First-principles data

According to DFT (r2SCAN), the lithium ruthenium oxide Li2RuO3 (space group C2/m) has a volume of 8.8 Å³ per atom.

At the a calculation of effective masses (r2SCAN on HSE06+D3's structure, without spin-orbit coupling) level, the lanthanum magnesium iodide LaMg2I7 (space group P2_1/m) shows a mean hole mass of 2.17 mₑ, a density-of-states mass of the electrons of 1.78 mₑ, an electron mass in the lightest direction of 0.83 mₑ, an electrons' distance to the next band at their edge of 0.05 eV, a density-of-states mass of the holes of 4.14 mₑ and a hole mass in the lightest direction of 1.00 mₑ.

According to DFT (r2SCAN), intermetallic CaSn (space group Cmcm) has a least plasma energy over polarisations of 2.29 eV, a share of sunlight that a flat surface absorbs of 59 %, a plasmonic quality −ε1/ε2 at 250 nm of 0.32, a reflectance at 250 nm of 43 % and a transmittance of daylight through a film 10 nm thick of 23 %.

At the hybrid DFT (HSE06) level, NaScAs2O7 (space group C2) shows a theoretical least direct gap of 5.91 eV.

At the r2SCAN+rVV10 level, the mercury tin sulfide HgSn2S5 (space group P2_1/m) (remark: or more) shows a hole mass in the heaviest direction of 50 mₑ.

According to DFT (r2SCAN), Ba3YbB8S16 (space group P422) has a density of 3.42 g/cm³, an energy above competing phases of 41 meV/atom and a cohesive energy of 4.84 eV/atom.

According to vdW-DF-cx, AuAlS2 (space group R-3m) has a formation energy of -0.76 eV per atom.

According to hybrid DFT (HSE06), the strontium tungsten oxide SrWO4 (space group P4/nbm) has a theoretical band gap of 5.46 eV.

At the optB86b-vdW level, the sodium cadmium antimonide NaCdSb (space group Pnma) shows a net magnetic moment of 0.00 μB per atom.

According to r2SCAN+rVV10, CdZn2PBr3 (space group Pm) has a volume of 27.0 Å³ per atom.

Experiment gives ThAu2In (Fm-3m) a volume of 22.09 Å³/atom (diffraction). At the DFT (r2SCAN) level, intermetallic ThAu2In (space group Fm-3m) shows a volume of 22.8 Å³ per atom.

According to DFT (r2SCAN), intermetallic Cs3In4Ga5 (space group I-4m2) has a density of 5.57 g/cm³, an energy above competing phases of 16 meV/atom and a cohesive energy of 2.39 eV/atom.

At the hybrid DFT (HSE06) level, Cs3Mg2Cl7 (space group I4/mmm) shows a theoretical least direct gap of 6.24 eV.

According to r2SCAN+rVV10 with independent particles and HSE06's gap, at 589 nm, Rb3(NO2)Br2 (space group P1) (gap: HSE06, wavelength: 589, thickness: 500) has a refractive index at 589 nm, if that lies below the direct gap of 1.56 and a birefringence at 589 nm, if that lies below the direct gap of 0.104.

According to r2SCAN+rVV10, the silver palladium bromide Ag2PdBr6 (space group R-3) has a density of 5.77 g/cm³, an energy above competing phases of -31 meV/atom and a cohesive energy of 2.56 eV/atom.

At the an optimally tuned hybrid (PBE-based) level, Na2ZnTiSe4 (space group I-4) shows a tuned share of exact exchange at short range of 33.3 % and a spread of the Wannier function that it's tuned on of 2.50 Å².

At the a calculation of effective masses (r2SCAN on HSE06's structure, without spin-orbit coupling) level, CuGe2P3 (space group Cc) shows a distance from the holes' edge to the other spin's of 0.00 eV and a mean mass of the heavier carrier in r2SCAN of 0.26 mₑ.

According to a learned potential, harmonic, on a structure that the potential relaxed and DFT didn't, the nickel telluride NiTe2 (space group C2/c) has a lowest optical phonon at Γ (negative if imaginary) by a learned potential of 61 cm⁻¹, a highest phonon at Γ without the LO shift by a learned potential of 274 cm⁻¹, a lowest phonon among the waves that double the cell (negative if imaginary) by a learned potential of -3 cm⁻¹ and a top of the phonon spectrum by a learned potential of 275 cm⁻¹.

At the DFT (r2SCAN) level, Heusler Pd2ZrAl (space group Fm-3m) shows a width of the clear window above the lowest plasmon of 0.00 eV, a width of the hyperbolic range of photon energy of 0.00 eV, a chroma C* of 7, a lightness L* of 69, a redness a* of -4 and a yellowness b* of 5.

According to PBEsol with the coupling to phonons, intermetallic LiPdBi (space group F-43m) has a Sommerfeld coefficient γ of 5.18 mJ/(mol K²).

According to DFT (r2SCAN), Be2PtSe3 (space group P42/mmc) has a formation energy of -0.72 eV per atom.

At the r2SCAN+rVV10 level, SiS4 (space group I4_1/amd) shows a density of 2.03 g/cm³, an energy above competing phases of 173 meV/atom and a cohesive energy of 3.70 eV/atom.

According to hybrid DFT (HSE06), Li5CdO3 (space group P21/m) has a theoretical least direct gap of 2.32 eV, a density of 3.72 g/cm³ and an energy above competing phases of 46 meV/atom.

According to hybrid DFT (HSE06), CsLuCdSe3 (space group Cmcm) has a theoretical band gap of 3.08 eV.